Calculated properties

MACE-MPA-0+D3(BJ) (machine-learned potential) run on MgCdSn4O6 (Pm, #6) finished: volume = 17.4 Å³/atom
MACE-MPA-0 (machine-learned potential) run on HfNb2CrC4 (C2/m) finished: volume = 11.0 Å³/atom
LAK run on TaPtSi (P-62m) finished: volume = 15.5 Å³/atom
PBEsol run on NaFeSb2O6 (R3, #146) (remark: not the ground state; doubtful: it relaxed to a cell whose proportions differ from the given one's by over 8%) finished: volume = 13.1 Å³/atom
r²SCAN run on LaBi (P4/mmm, #123) finished: volume = 32.4 Å³/atom
MS2 run on rocksaline MgWN2 finished: volume = 9.6 Å³/atom
r²SCAN run on Zr5Cu3 (P4/mmm), +0.5% biaxial strain in the (001) plane finished: volume = 18.9 Å³/atom
Stillinger-Weber (force field) run on Cd3SSe2 (P3m1, #156), +2.4% uniaxial strain along [0001] finished: volume = 27.1 Å³/atom
Stillinger-Weber (force field) run on CdHg4Se5 (I-4, #82) finished: volume = 28.1 Å³/atom
MS-PBEl run on hcp Ru (P63/mmc) finished: volume = 13.4 Å³/atom [expt.: volume = 13.55 Å³/atom (diffraction)]
r²SCAN run on Ru5CoAl6 (Cmmm) finished: volume = 13.0 Å³/atom
r2SCAN+D3(BJ) run on Hf2Sn3Te10 (P-3m1, #164) finished: volume = 32.1 Å³/atom